Compound & Symmetry & Method & Result & experiment \\
\hline
ReAl2Si & P42/mnm & HSE06 & calculated lowest direct bandgap 1.07 eV & - \\
cooperite (PtS) & - & HSE06 & calculated lowest direct bandgap 1.76 eV & band gap = 0.64 eV (tetragonal, B17, polycrystal, thermal gap, p-type) \\
O9V4W & P-1 & r2SCAN+U & calculated lowest direct bandgap 1.09 eV & - \\
AlF4H2K2Na & I4/mmm & HSE06 & calculated lowest direct bandgap 7.57 eV & - \\
La3CI6 & P-1 & r2SCANh & calculated lowest direct bandgap 1.23 eV; theoretical density 4.80 g/cc; decomposition energy (negative if stable) 31 meV per atom & - \\
Ag3LiS8Sc4 & R-3m & HSE06 & calculated lowest direct bandgap 2.67 eV & - \\
AgAlGaKO4 & P2_1 & HSE06 & calculated lowest direct bandgap 3.25 eV & - \\
CsK2P & P6_3mc & HSE06 & calculated lowest direct bandgap 0.95 eV & - \\
GeO4Zn2 & I-42d & HSE06 & calculated lowest direct bandgap 3.89 eV & GeO4Zn2 (R-3): band gap = 4.68 eV \\
AlCsSSe & Cc & HSE06 & calculated lowest direct bandgap 4.12 eV & - \\
O7Ti2Tl2 & P2_12_12_1 & r2SCAN & calculated lowest direct bandgap 0.51 eV & - \\
CuO2Sr & Cmcm & r2SCAN+U & calculated lowest direct bandgap 1.83 eV & band gap = 1.42 eV (single crystal, 300 K, polarized absorption) \\